Calculated properties

Formula	Space group	System	Theory	Remark	Result	experiment
chromium iron telluride CrFeTe$_2$	P$\bar{3}$m1	-	GGA-PBEsol	without LO-TO splitting	highest phonon wavenumber at q = 0 (without LO–TO splitting) 224 1/cm	-
thorium copper germanide ThCu$_2$Ge$_2$	-	(100) slab, ~8 Å thick, indexed on the ordered crystal's axes, outermost Cu replaced by Ni	r2SCAN+SOC	-	calculated band gap E$_g$ 0.00 eV	-
HfPtS$_2$Se$_2$	Imm2	-	BLYP	-	calculated E$_g$ (direct) 0.552 eV	-
(100)-oriented ordered ReSi$_{0.5}$Ge$_{0.5}$ surface	P2$_1$	14.5 Å thick	GGA-PBEsol	-	calculated band gap E$_g$ 0.00 eV	-
Rh	Fm$\bar{3}$m	-	r²SCAN	-	average DOS within approximately ±0.4 eV of the Fermi level 1.323 states/eV per atom	-
ordered ZnSe$_{0.75}$Te$_{0.25}$	P3m1	-	PET-OMat-S (machine-learned potential)	-	bulk elastic modulus 51 GPa	-
ordered W$_{0.5}$Mo$_{0.5}$O$_3$	Pm	free-standing 2D crystal, thickness of 2 layers	PBE0@PBE	doubtful	electron affinity 6.24 eV	-
(110)-oriented L10 CoNi surface	-	6.9 Å thick	r²SCAN	-	work function Φ 4.61 eV	-
scandium copper sulfide ScCuS$_2$	P3m1	-	GGA-PBE	-	cell length a 3.755 Å; c lattice constant 6.025 Å; theoretical density 3.896 g/cm3; mean nearest-neighbour distance 2.360 Å; minimum distance between any two atoms 2.280 Å	a = 3.733, c = 6.098 Å (diffraction)
platinum telluride PtTe$_2$	P$\bar{3}$m1	-	SevenNet-l3i5 (machine-learned potential)	-	volume per atom 26.1 Å^3/atom	volume 24.43 Å³/atom (diffraction)
NbCrAlC	P63mc	Ge substituting for C, 1 in 8	r²SCAN	-	average DOS within approximately ±0.4 eV of the Fermi level 0.594 states/eV per atom	-
copper selenide CuSe	Pmmn	free-standing 2D crystal, thickness of 3 layers	PBE+D3(BJ)	-	cleaving energy 0.65 J/m^2	-